First-principles data

dinickel orthosilicate spinel, Nb_Si, substitution level 1/4
functional: r²SCAN
lattice constant a: 8.161 Å
average bond length at the dopant site (4 nearest neighbors): 1.888 Å
relative variation of the volume per atom: 4.514 %

Al3Ti10Sb3 (P-62m)
functional: r²SCAN
lattice constant a: 7.867 Å
unit cell dimension c: 5.303 Å

RuMoHf2 (P4/mmm)
functional: r²SCAN
lattice constant a: 3.249 Å
unit cell dimension c: 6.618 Å

2H-ScCuO2 (P63/mmc), Mn substituting for Sc, 1 in 8
functional: r²SCAN
lattice constant a: 3.201 Å
unit cell dimension c: 11.40 Å
average bond length at the dopant site (6 nearest neighbors): 2.071 Å
relative variation of the volume per atom: -1.376 %

BaAu4In6 (P-6m2)
functional: r²SCAN
lattice constant a: 8.161 Å
unit cell dimension c: 4.481 Å

Pd4Rh2La2B (P4/mmm)
functional: r²SCAN
lattice constant a: 4.273 Å
unit cell dimension c: 8.344 Å

Cd3Mg3S2Se4 (P3m1), Sb_Cd (next to 3 S and 1 Se), substitution level 1/12
functional: r²SCAN
lattice constant a: 4.237 Å
unit cell dimension c: 20.61 Å
average bond length at the dopant site (4 nearest neighbors): 2.837 Å
relative variation of the volume per atom: 1.278 %

In2Ru2LaB (P4/mmm)
functional: r²SCAN
lattice constant a: 4.310 Å
unit cell dimension c: 6.060 Å
density: 8.578 g cm⁻³
nearest-neighbor distance averaged over all atoms: 2.480 Å
mean bond length at the In site for 6-fold coordination: 2.804 Å

Ba2Pt3 (C2/c)
functional: r²SCAN
lattice constant a: 5.556 Å
lattice parameter b: 10.62 Å
unit cell dimension c: 8.554 Å

PtNbGe (P21/m)
functional: r²SCAN
lattice constant a: 6.659 Å
lattice parameter b: 3.848 Å
unit cell dimension c: 11.33 Å
density: 12.38 g cm⁻³
nearest-neighbor distance averaged over all atoms: 2.536 Å
lattice parameter β (conventional cell): 90.24 deg

RuSrBa2O6 (I4/m)
functional: r²SCAN
remark: not the ground state
lattice constant a: 5.977 Å
unit cell dimension c: 8.686 Å

Al5Co6Fe (C2/m)
functional: r²SCAN
lattice constant a: 4.002 Å
lattice parameter b: 12.04 Å
unit cell dimension c: 5.639 Å

ordered Mg0.25Cd0.75Se (P-43m)
functional: r²SCAN
lattice constant a: 6.086 Å

HfMoN (P3m1)
functional: r²SCAN
lattice constant a: 3.144 Å
unit cell dimension c: 4.797 Å

InTi2N MAX phase, Sc_In, substitution level 1/8
functional: r²SCAN
lattice constant a: 3.060 Å
unit cell dimension c: 14.17 Å
average bond length at the dopant site (12 nearest neighbors): 3.045 Å
relative variation of the volume per atom: 0.457 %

SnHfSr2O6 (P21/c)
functional: r²SCAN
lattice constant a: 5.743 Å
lattice parameter b: 5.763 Å
unit cell dimension c: 9.946 Å

Ni2Pd2ScY11 (Pm), two solute atoms far from each other
functional: r²SCAN
lattice constant a: 9.388 Å
lattice parameter b: 9.679 Å
unit cell dimension c: 9.454 Å
shortest Sc–Sc distance: 5.174 Å

gallium(III) antimonide, Be_Ga, substitution level 1/16
functional: r²SCAN
lattice constant a: 6.095 Å
average bond length at the dopant site (4 nearest neighbors): 2.472 Å
relative variation of the volume per atom: -1.809 %

Zn9AgIr2 (P4/mmm)
functional: r²SCAN
lattice constant a: 3.825 Å
unit cell dimension c: 11.47 Å

MoWCr2N4 (P3m1), F_N (site 3 of 8), F doping level: 4.17%
functional: r²SCAN
lattice constant a: 2.801 Å
unit cell dimension c: 21.70 Å
average bond length at the dopant site (6 nearest neighbors): 2.309 Å
relative variation of the volume per atom: 1.335 %

Tl2CaO4 (Cmcm)
functional: r²SCAN
lattice constant a: 3.335 Å
lattice parameter b: 11.07 Å
unit cell dimension c: 10.51 Å
experiment: a = 3.325, b = 11.022, c = 10.479 Å (diffraction, on the paper's own axes)

NbHf6C7 (R-3m)
functional: r²SCAN
lattice constant a: 3.263 Å
unit cell dimension c: 55.98 Å

Ga5InP2As4 (Pmm2)
functional: GGA-PBEsol
lattice constant a: 3.993 Å
lattice parameter b: 3.993 Å
unit cell dimension c: 17.02 Å

PdCuAl2 (Fm-3m), Au substituting for Pd, 1 in 8
functional: r²SCAN
lattice constant a: 6.031 Å
average bond length at the dopant site (8 nearest neighbors): 2.652 Å
relative variation of the volume per atom: 0.793 %

Ga4CoBa (Pmma)
functional: r²SCAN
lattice constant a: 7.728 Å
lattice parameter b: 4.020 Å
unit cell dimension c: 7.764 Å

ilmenite-type zinc metasilicate, Se_Si, substitution level 1/14
functional: r²SCAN
lattice constant a: 4.790 Å
unit cell dimension c: 13.79 Å
average bond length at the dopant site (6 nearest neighbors): 2.011 Å
relative variation of the volume per atom: 1.933 %

Bi2Sr2O2S3 (C2/m), Cl_S (10-fold site), substitution level 1/9
functional: r²SCAN
lattice constant a: 13.11 Å
lattice parameter b: 4.031 Å
unit cell dimension c: 9.465 Å
average bond length at the dopant site (10 nearest neighbors): 3.275 Å
relative variation of the volume per atom: 1.390 %

ε-tungsten hemicarbide, Sc_W, substitution level 1/18
functional: r²SCAN
lattice constant a: 5.228 Å
unit cell dimension c: 4.782 Å
average bond length at the dopant site (3 nearest neighbors): 2.190 Å
relative variation of the volume per atom: 0.887 %

Bi2MnS4 (I41/amd), Ge_Bi, substitution level 1/8
functional: GGA-PBEsol
lattice constant a: 7.789 Å
unit cell dimension c: 10.97 Å
average bond length at the dopant site (6 nearest neighbors): 2.599 Å
relative variation of the volume per atom: -2.957 %

Al3Pd3PtSi (R3), Ni_Pt, substitution level 1/4
functional: r²SCAN
lattice constant a: 6.907 Å
unit cell dimension c: 8.202 Å
average bond length at the dopant site (13 nearest neighbors): 2.734 Å
relative variation of the volume per atom: -1.045 %

K2CsBr3 (Immm)
functional: HSE
lattice constant a: 4.849 Å
lattice parameter b: 6.989 Å
unit cell dimension c: 14.68 Å

ZnCu6Ni (P4/mmm), Li_Cu (site 1 of 2), substitution level 1/24
functional: r²SCAN
lattice constant a: 5.082 Å
unit cell dimension c: 3.567 Å
average bond length at the dopant site (12 nearest neighbors): 2.544 Å
relative variation of the volume per atom: 0.104 %